Computed values

Fe₁₂B₄As₃ [No. 131] / r2SCAN / average volume per atom: 11 Å³/atom
TlFe(CO₃)(SeO₃) [No. 159] / r²SCAN+U+rVV10 / average volume per atom: 14 Å³/atom
Li₃Ba₅Ag₂Te₅F₅ [No. 81] / HSE06 / average volume per atom: 25 Å³/atom
Sc₂SeSCl₂ [No. 13] / r²SCAN+D4 / average volume per atom: 24 Å³/atom
BiTa₆O₁₀(AsO₄)₅ [No. 3] / r²SCAN+rVV10 / average volume per atom: 12 Å³/atom
TlIn₄O₅(OH)Cl₄ [No. 36] / optB86b-vdW / average volume per atom: 18 Å³/atom
NiAl₅O₉ [No. 9] / r²SCAN+U / average volume per atom: 9 Å³/atom
TiCuZn2 [P4/mmm] / r2SCAN / average volume per atom: 14 Å³/atom
LaCu3As2 [P-3m1] / r2SCAN / average volume per atom: 17 Å³/atom
CdZnO₂ [No. 33] / r²SCAN+rVV10 / average volume per atom: 14 Å³/atom
Hg₅Ga₁₆Ge₃As₂₄ [No. 25] / r2SCAN / average volume per atom: 24 Å³/atom
KSc(CO3)2 [R-3c] / r2SCAN / average volume per atom: 13 Å³/atom
Ti₄Au₂SiN₂ [No. 194] / r2SCAN / average volume per atom: 13 Å³/atom
Ru2ZnTe [Fm-3m] / r2SCAN / average volume per atom: 15 Å³/atom
Ba₂YBiO₆ [No. 148] / HSE06 / average volume per atom: 16 Å³/atom; vs observed: Ba2YBiO6 (Fm-3m): volume 15.73 Å³/atom (diffraction)
TiNbTe4 [Cmcm] / r²SCAN+D4 / average volume per atom: 28 Å³/atom